Cd2ZnSSe2 (Cm, no. 8), (100) biaxial strain, ε = -2% by SevenNet-0 (machine-learned potential) → average volume per atom 26.0 Å³ per atom
NbMoCo2Si2 (Pmn21, no. 31) by PBEsol → average volume per atom 12.7 Å³ per atom
wurtzite BeTe (P63mc), -1.2% biaxial strain in the (0001) plane by GFN1-xTB (tight binding) → average volume per atom 21.0 Å³ per atom
Fe (I4/mmm), -3% biaxial strain in the (100) plane by PET-OMat-S (machine-learned potential) → average volume per atom 9.9 Å³ per atom [expt.: unstrained Fe (Im-3m): volume = 11.76 Å³/atom (298 K, diffraction)]
KMo2AgC2 (P-6m2), -0.75% uniaxial strain along [0001] by PBE → average volume per atom 15.7 Å³ per atom
NaAs (P4/mmm) by PBEsol → average volume per atom 19.8 Å³ per atom
TaNb3C2N2 (R-3m, no. 166), (0001) biaxial strain, ε = +0.8% by MACE-MPA-0 (machine-learned potential) → average volume per atom 11.2 Å³ per atom
Hg5SSe4 (R3m), -2% uniaxial strain along [0001] by r2SCAN → average volume per atom 28.8 Å³ per atom
Ni4AgCuSn2 (Pm, no. 6) by PBE → average volume per atom 14.3 Å³ per atom
Hf2MoSi6 (I4/mmm) by LDA → average volume per atom 14.6 Å³ per atom
RuPdNi2Si4 (Pm, no. 6), uniaxial [010] strain of +0.75% by PBEsol → average volume per atom 12.9 Å³ per atom
HoCo5Ga (Pnma, no. 62) by PBE → average volume per atom 13.4 Å³ per atom
Na4HgTl3 (P-4m2, no. 115) by PBEsol → average volume per atom 24.9 Å³ per atom
Mn2PdZn (P4/mmm, no. 123) by PET-OMat-S (machine-learned potential) → average volume per atom 14.7 Å³ per atom
NaBiTi2O6 (R3) by r2SCAN → average volume per atom 11.7 Å³ per atom
CdSn2ZnO4 (P4mm, no. 99), under an applied pressure of 3 GPa by SevenNet-0+D3(BJ) (machine-learned potential) → average volume per atom 14.4 Å³ per atom
TiTaCN (R3m, no. 160), under an applied pressure of 4 GPa by SevenNet-l3i5 (machine-learned potential) → average volume per atom 10.4 Å³ per atom
CdHgZn2S4 (P1, no. 1), Cm ordered phase, 54% dissimilar pairs by PBEsol → average volume per atom 22.0 Å³ per atom
SbB2As3 (P-3m1, no. 164) by PBE+D3(BJ) → average volume per atom 17.5 Å³ per atom
ScTlS2 (P63/mmc, no. 194) by PBEsol → average volume per atom 22.2 Å³ per atom
ordered SnS0.5Se1.5 (P-3m1, no. 164), uniaxial [1-100] strain of -2% by MACE-MPA-0+D3(BJ) (machine-learned potential) → average volume per atom 24.6 Å³ per atom
Mg3Nd3Y7Cr (P63/mmc, no. 194) by PBE → average volume per atom 30.1 Å³ per atom
fluorite TiO2 (Fm-3m, no. 225) by revPBE → average volume per atom 9.6 Å³ per atom [expt.: TiO2 (P42/mnm): volume = 10.38 Å³/atom (diffraction)]
LiAg2Sn (P42/mmc, no. 131) by MACE-MPA-0 (machine-learned potential) → average volume per atom 18.8 Å³ per atom [expt.: LiAg2Sn (Fm-3m): volume = 17.90 Å³/atom (293 K, diffraction)]